CuAlSTe (space group Cc), As substituting for Te, 1 in 10 | HSE06 | calculated largest spacing between adjacent energy levels near the Fermi level 1.896 eV | calculated energy of the lowest unoccupied state relative to the highest occupied state 0.385 eV | total magnetization of the cell 1 Bohr magnetons | largest atomic spin magnetic moment 0.218 Bohr magnetons
ZnSnSb2 (space group I-42d) | Hartree-Fock (remark: doubtful) | calculated largest spacing between adjacent energy levels near the Fermi level 5.498 eV | calculated energy of the lowest unoccupied state relative to the highest occupied state 5.498 eV; vs experiment: band gap 0.4 eV (chalcopyrite)
LaF3 (space group P63/m), Zr substituting for La, 1 in 12 | CAM-B3LYP | calculated largest spacing between adjacent energy levels near the Fermi level 7.588 eV | calculated energy of the lowest unoccupied state relative to the highest occupied state 5.393 eV | total magnetization of the cell 1 Bohr magnetons | largest atomic spin magnetic moment 0.775 Bohr magnetons; vs experiment: undoped LaF3 (P-3c1): optical gap 10.1 eV (295 K, synchrotron VUV absorption edge)
TiSi4C5 (space group I-4), neutral Ti vacancy, 40-atom cell | HSE06 | calculated largest spacing between adjacent energy levels near the Fermi level 1.189 eV | calculated energy of the lowest unoccupied state relative to the highest occupied state 1.189 eV | total magnetization of the cell 4 Bohr magnetons | largest atomic spin magnetic moment 0.497 Bohr magnetons
ordered WSe1.5Te0.5 (space group P-6m2) | M11 | calculated largest spacing between adjacent energy levels near the Fermi level 4.975 eV | calculated energy of the lowest unoccupied state relative to the highest occupied state 4.975 eV
Hg4BiS2Cl5 (space group P21), Cd substituting for Hg (site 2 of 4), 1 in 8 | HSE06 | calculated largest spacing between adjacent energy levels near the Fermi level 3.160 eV | calculated energy of the lowest unoccupied state relative to the highest occupied state 3.160 eV; vs experiment: undoped Hg4BiS2Cl5 (P21): band gap 2.52 eV (powder, diffuse reflectance)
fergusonite LaNbO4 (space group C2/c) | HSE06 | calculated largest spacing between adjacent energy levels near the Fermi level 5.476 eV | calculated energy of the lowest unoccupied state relative to the highest occupied state 5.476 eV; vs experiment: band gap 4.35 eV (monoclinic fergusonite, powder, UV-vis diffuse reflectance)
Ti3SiO8 (space group Pm) | DD-r2SCANH | calculated largest spacing between adjacent energy levels near the Fermi level 5.607 eV | calculated energy of the lowest unoccupied state relative to the highest occupied state 5.607 eV
Zn3Sn2O7 (space group Cmc21), Mg substituting for Zn (site 2 of 2), 1 in 12 | HSE06 | calculated largest spacing between adjacent energy levels near the Fermi level 3.098 eV | calculated energy of the lowest unoccupied state relative to the highest occupied state 3.098 eV
chalcopyrite CuGaTe2, Co_Cu, 1 of 8 replaced | HSE06 (remark: doubtful) | calculated largest spacing between adjacent energy levels near the Fermi level 0.816 eV; vs experiment: undoped CuGaTe2 (chalcopyrite, I-42d): band gap 1.18 eV
CsPH (space group P1), Rb_Cs (10-fold site), 1 of 12 replaced | HSE06 | calculated largest spacing between adjacent energy levels near the Fermi level 2.705 eV | calculated energy of the lowest unoccupied state relative to the highest occupied state 2.705 eV
LiCd2AlSe4 (space group I-4), Pb_Al, 1 of 5 replaced | HSE06 | calculated largest spacing between adjacent energy levels near the Fermi level 1.020 eV | calculated energy of the lowest unoccupied state relative to the highest occupied state 0.548 eV | total magnetization of the cell 1 Bohr magnetons | largest atomic spin magnetic moment 0.139 Bohr magnetons